Crystal & Space group & System & Theory & Remark & Result & experimental value \\
\hline
Ag4Au4SeS3 & #8 & - & GW (G0W0@r²SCAN) & - & calculated band gap 1.32 eV & - \\
Hf5NbPd2 & #139 & - & SCAN+rVV10 & - & density of states within about 0.4 eV of the Fermi level 0.840 states/eV per atom & - \\
CsAlS2 & #15 & +2.4% strain along [010], no Poisson relaxation & DFT-HSE06 & - & calculated smallest direct gap 4.348 eV & - \\
Au2AlBSe4 & I-4 & - & AM05 & - & electron effective mass 0.07 electron masses & - \\
TiMoGe4 & #22 & - & HISS & - & volume 15.1 Å³ per atom & - \\
Pb2Fe2OS2F2 & #139 & at the lattice parameters of Ba2Fe2OS2F2 & DFT (LDA) & - & density of states within about 0.2 eV of the Fermi level 0.530 states/eV per atom; spin polarisation near the Fermi level -62.95 %; largest spin moment on one atom 3.352 μB & - \\
ScFe2In & #225 & - & DFT-PBEsol & - & elastic Debye temperature 262.6 K & - \\
SrIr3B2 & #191 & - & DFT-PBEsol & - & volume 13.5 Å³ per atom & - \\
NbWGe2Si2 & #12 & - & PET-MAD-S 1.6 (machine-learned potential) & without LO-TO splitting & highest zone-center phonon 341 cm⁻¹ & - \\
LaAuCo2 & R3m & - & AM05 & - & magnetic moment 0.65 μB per atom & - \\
La2Sb & #129 & - & DFT-r2SCAN & - & density 6.608 g/cm³; mean distance to the nearest neighbour 3.320 Å; lattice constant a 4.684 Å; lattice constant c 9.154 Å; mean distance from the La site to its first shell of neighbours 3.384 Å & La2Sb (I4/mmm): density 6.87 g/cm³ (298 K, X-ray density) \\
4H-Ge & P63/mmc & started as P63/mmc & Tersoff (force field) & - & volume 22.6 Å³ per atom & Ge (Fd-3m): volume 22.63 Å³/atom (diffraction) \\
LaSeF & #166 & - & DFT-r2SCAN & - & formation energy -3.25 eV per atom & - \\
KNaCdSn & #216 & - & r²SCAN+D3(BJ) & - & density of states within about 0.2 eV of the Fermi level 0.064 states/eV per atom & - \\
TaNbP2 & #25 & -0.75% isotropic strain within the (010) plane & DFT-PBEsol & - & density of states within about 0.2 eV of the Fermi level 0.109 states/eV per atom; energy relative to the unstrained cell 1.827 meV/atom; mean in-plane stress, positive in tension -2.520 GPa & - \\
Ba3SrN4Br2 & P1 & - & DFT-r2SCAN & - & volume 24.0 Å³ per atom & - \\
InGaS2 & #15 & - & WC & - & electron effective mass 0.30 electron masses & - \\
Sn2GeSi & #122 & - & PET-OMat-S (machine-learned potential) & - & volume 29.0 Å³ per atom & - \\
CuGaSeS & #9 & - & DFT-r2SCAN & - & bulk modulus 77 GPa & - \\
Hf4AlC2As & P-6m2 & - & MACE-MPA-0 (machine-learned potential) & - & lowest optical phonon at the zone centre (negative if imaginary) 58.01 cm⁻¹ & - \\
AlB4N5 & I-4m2 & - & GW (G0W0@r²SCAN) & - & calculated smallest direct gap 5.464 eV & - \\
LaZnGaAl2 & #44 & - & DFT-r2SCAN & - & formation energy -0.50 eV per atom & - \\
CdI2-type HfSe2 & - & +0.8% uniaxial strain parallel to [1-100] & rev-vdW-DF2 & - & calculated band gap 0.48 eV & HfSe2 (P-3m1): band gap 1.13 eV (n-type) \\
BaMg2P2O8 & P-3 & - & DFT-PBEsol & - & bulk modulus 72 GPa & - \\
Sc2InN3 & #164 & - & PET-MAD-S 1.6+D3(BJ) (machine-learned potential) & - & volume 11.6 Å³ per atom & - \\
SnGe5 & #44 & - & DFT-r2SCAN & - & formation energy 0.03 eV per atom & - \\
CoGaGe & #216 & - & PET-OMat-S (machine-learned potential) & - & shear modulus (Hill average) 37.35 GPa; Young's modulus (Hill average) 100.9 GPa; elastic constant C11 155.9 GPa; elastic constant C12 91.36 GPa; elastic constant C44 41.16 GPa; Poisson's ratio (Hill average) 0.351 & - \\
MgGaAlSe2Te2 & P1 & - & SevenNet-0 (machine-learned potential) & - & shear modulus (Hill average) 13.13 GPa; Young's modulus (Hill average) 33.90 GPa; Poisson's ratio (Hill average) 0.290; longitudinal speed of sound in a polycrystal 3.207 km/s; transverse speed of sound in a polycrystal 1.742 km/s; elastic Debye temperature 187.8 K & - \\
KZn2BO3Cl2 & R32 & -0.75% biaxial strain in the (0001) plane & DFT-HSE06 & - & calculated smallest direct gap 5.934 eV; energy relative to the unstrained cell 0.789 meV/atom; mean in-plane stress, positive in tension -0.801 GPa & - \\
In2GaAl2P5 & #160 & - & rVV10 & doubtful: it includes the strain energy of another functional's geometry & formation energy -0.40 eV per atom & - \\
MgCd3S3Te & #31 & - & DFT (LDA) & - & calculated band gap 1.15 eV & - \\
Os3Al & #225 & - & DFT-r2SCAN & - & density 17.62 g/cm³; mean distance to the nearest neighbour 2.635 Å; lattice constant a 6.085 Å; mean distance from the Os site to its 8 nearest neighbours 2.635 Å & - \\